Simulation summary

ordered InP0.5As0.5 (Cm), biaxial ε∥ = -1.5% in (10-10) ∥ {211}_cubic by DFT-PBEsol => cell length a 7.406 Å, b 4.167 Å, unit-cell edge length c 7.266 Å
spinel Na2WO4 by DFT-PBE => cell length a 9.249 Å; vs experiment: a = 9.13 Å (298 K, time-of-flight neutron powder diffraction)
hexagonal close-packed Ag by DFT-PBEsol => cell length a 2.871 Å, unit-cell edge length c 4.679 Å, ρ 10.73 g/cm^3, average nearest-neighbor distance ⟨dNN⟩ 2.867 Å, shortest interatomic contact 2.867 Å; vs experiment: a = 2.93, c = 4.79 Å (diffraction); Ag (phase not stated): density 10.5 g/cm³ (293 K, cubic)
WSSe (P3m1), P-on-S substitution (PS) (site 2 of 4), 1 out of 12 by r2SCAN+D3(BJ) => cell length a 3.241 Å, unit-cell edge length c 25.17 Å, average distance from the impurity site to the 3 nearest atoms 2.427 Å, change in average atomic volume -0.668 %
CaSb2 (P21/m) by DFT-PBE => cell length a 4.686 Å, b 4.291 Å, unit-cell edge length c 8.881 Å, ρ 5.453 g/cm^3, average nearest-neighbor distance ⟨dNN⟩ 3.102 Å, angle between the a and c axes of the conventional cell 104.7 degrees; vs experiment: a = 4.741, b = 4.182, c = 9.073 Å (monoclinic CaSb2 type, powder XRD, on the paper's own axes)
α-NaVO3 by DFT-PBEsol => cell length a 10.65 Å, b 9.572 Å, unit-cell edge length c 5.895 Å, ρ 2.862 g/cm^3, average nearest-neighbor distance ⟨dNN⟩ 1.815 Å, angle between the a and c axes of the conventional cell 109.7 degrees; vs experiment: a = 10.543, b = 9.458, c = 5.876 Å (powder XRD, on the paper's own axes), density 2.91 g/cm³ (α, monoclinic, single crystal, directly measured)
TiNbO4 (Pmma), Zr-on-Ti substitution (ZrTi), 1 out of 4 by DFT-r2SCAN => cell length a 3.918 Å, b 6.225 Å, unit-cell edge length c 9.205 Å, average distance from the impurity site to the 5 nearest atoms 2.028 Å, change in average atomic volume 3.041 %
C40 VSi2 by DFT-PBE => cell length a 4.577 Å, unit-cell edge length c 6.378 Å, ρ 4.611 g/cm^3, average nearest-neighbor distance ⟨dNN⟩ 2.495 Å, shortest interatomic contact 2.487 Å; vs experiment: a = 4.573 Å (hexagonal), density 4.62 g/cm³ (C40)
ordered MoTe1.5S0.5 (Cm) by r2SCAN+rVV10 => cell length a 28.59 Å, b 3.443 Å, unit-cell edge length c 5.953 Å, ρ 7.013 g/cm^3, average nearest-neighbor distance ⟨dNN⟩ 2.563 Å, angle between the a and c axes of the conventional cell 101.3 degrees
BaZrO3 (I4/mcm) by DFT-r2SCAN => cell length a 5.947 Å, unit-cell edge length c 8.415 Å, ρ 6.172 g/cm^3, average nearest-neighbor distance ⟨dNN⟩ 2.267 Å, average distance between Ba and its 12 nearest neighbours 2.974 Å; vs experiment: BaZrO3 (cubic, Pm-3m): density 6.26 g/cm³ (theoretical density)
KCoO2 (Cmme) by DFT-PBEsol => cell length a 5.304 Å, b 5.306 Å, unit-cell edge length c 7.888 Å
ordered Cd0.75Zn0.25Se (P-43m) by DFT-PBE => cell length a 6.083 Å, ρ 5.300 g/cm^3, average nearest-neighbor distance ⟨dNN⟩ 2.572 Å, average distance between Se and its 4 nearest neighbours 2.636 Å